Computed values

We ran r2SCAN+U on LiCrGe2O6 (P21/c) and found that its elastic constant C33 is 178 GPa, its elastic constant C44 is 63.7 GPa and its elastic constant C66 is 73.2 GPa. When SmBiW2O9 (Pnma) is calculated with PBEsol, the lattice constant a is 32.515 Å, the lattice constant b is 5.663 Å and the lattice constant c is 3.957 Å. In the lab, it shows a = 32.38, b = 5.664, c = 3.996 Å (293 K, diffraction, on the paper's own axes). When EuF2 (Fm-3m) is calculated with HSE06, the bulk modulus is 70 GPa. Experimentally, it has a bulk modulus of 64.4 GPa (fluorite, 300 K, adiabatic, ultrasonic pulse). We ran MACE-MPA-0 (a learned potential that was trained on PBE), at its own relaxed structure and not DFT's on IrSn2 (Fm-3m) and found that its energy of formation is -0.3 eV per atom. We ran G0W0@r2SCAN, plus r2SCAN's shift by spin-orbit coupling on K2Te (Fm-3m) (using the r2SCAN-rVV10 relaxed structure) and found that its computed band gap is 3.8 eV. When SrFe12O19 (P63/mmc) is calculated with r2SCAN+rVV10, the net moment is 0.6 μB per atom. Experiment gives it a saturation moment per atom of 0.616 μB (M-type, magnetoplumbite, single crystal, 0 K). We ran BLYP on Si-I and found that its lattice constant a is 5.533 Å. As measured, Si (Fd-3m) has a = 5.42 Å (diamond, 290 K). We ran r2SCAN+D4 on millerite (NiS) (R3m) and found that its spin moment of Ni is 0.29 μB. Experiment gives NiS (B8 (NiAs type), P63/mmc) an ordered moment of 1.5 μB (for Ni, at 0 K). We ran G0W0@r2SCAN on fluorite CdF2 (Fm-3m) (r²SCAN-relaxed geometry) and found that its computed band gap is 6.5 eV. Measurements on CdF2 (Fm-3m) find a band gap of 8.0 eV (approximate). We ran PBE on orthorhombic GdScO3 and found that its electronic permittivity is 4.98. We ran LDA on K2Si4O9 (P63/m) and found that its computed least direct gap is 5.18 eV. We ran HSE06+D3 on seligmannite (PbCuAsS3) (remark: of the electrons alone, at long wavelengths) and found that its refractive index is 2.88 and its birefringence is 0.0911.